Calculated properties

compound; space group; system; functional; result; experimental value
InGaAl2O6; R3; at 6 GPa; DFT (PBE); "lattice parameter a 5.038 Å; c 13.41 Å; ρ 5.653 g/cm³; average nearest-neighbour interatomic distance 1.922 Å; distance from gallium to the closest atom in its first coordination shell 1.924 Å; maximum first-shell bond length around gallium 2.101 Å"; -
marcasite-type ruthenium diantimonide; Pnnm, No. 58; -; DFT (PBEsol); "lattice parameter a 5.956 Å; unit cell dimension b 6.661 Å; c 3.176 Å; ρ 9.083 g/cm³; average nearest-neighbour interatomic distance 2.615 Å"; a = 5.951, b = 6.674, c = 3.179 Å (diffraction, on the paper's own axes), density = 9.063 g/cm³ (loellingite, 298 K)